hexagonal VSi2: calculated and measured properties

### Longitudinal speed of sound
| source | value | notes |
|---|---|---|
| expt. | 8.757 km/s | ultrasonic |
| expt. | 8.76 km/s | by ultrasonic measurement |
| DFT-PBEsol | 9.144 km/s | calculated |
| MACE-MPA-0 (machine-learned potential) | 9.492 km/s | calculated |
| DFT (LDA) | 9.21 km/s | calculated |
| DFT-PBE | 8.96 km/s | calculated |
| PET-OMAD-S (machine-learned potential) | 8.694 km/s | calculated |
| DFT (r2SCAN) | 9.24 km/s | calculated |

### C33
| source | value | notes |
|---|---|---|
| expt. | 422.3 GPa | experimental value quoted from Chu et al. 1996 |
| DFT (LDA) | 477 GPa | calculated |
| DFT (r2SCAN) | 466 GPa | calculated |
| DFT-PBEsol | 467.4 GPa | calculated |
| DFT-PBE | 438 GPa | calculated |
| MACE-MPA-0 (machine-learned potential) | 467.5 GPa | calculated |
| PET-OMAD-S (machine-learned potential) | 396.5 GPa | calculated |

### Lattice constant a
| source | value | notes |
|---|---|---|
| expt. | 4.562 Å | hexagonal |
| expt. | 4.56 Å | C40 |
| expt. | 4.572 Å | C40 |
| DFT (LDA) | 4.503 Å | calculated |
| DFT (r2SCAN) | 4.532 Å | calculated |
| DFT-PBE | 4.567 Å | calculated |
| DFT-PBEsol | 4.526 Å | calculated |

### Thermal expansion at 300 K
| source | value | notes |
|---|---|---|
| expt. | 11.2 10⁻⁶/K | C40 |
| expt. | 11 10⁻⁶/K | hexagonal |
| DFT-PBEsol | 7.659 10⁻⁶/K | calculated |
| PET-OMAD-S (machine-learned potential) | 8.12 10⁻⁶/K | calculated |

### Poisson's ratio
| source | value | notes |
|---|---|---|
| expt. | 0.158 | single crystal, Hill average of measured single-crystal elastic constants |
| expt. | 0.167 | - |
| DFT-PBE | 0.169 | calculated |
| MACE-MPA-0 (machine-learned potential) | 0.229 | calculated |
| PET-OMAD-S (machine-learned potential) | 0.19 | calculated |
| DFT-PBEsol | 0.172 | calculated |
| DFT (r2SCAN) | 0.16 | calculated |
| DFT (LDA) | 0.168 | calculated |

### Lattice constant c
| source | value | notes |
|---|---|---|
| expt. | 6.359 Å | hexagonal, CrSi2 type |
| expt. | 6.373 Å | C40 |
| DFT-PBEsol | 6.319 Å | calculated |
| DFT (r2SCAN) | 6.321 Å | calculated |
| DFT (LDA) | 6.285 Å | calculated |
| DFT-PBE | 6.363 Å | calculated |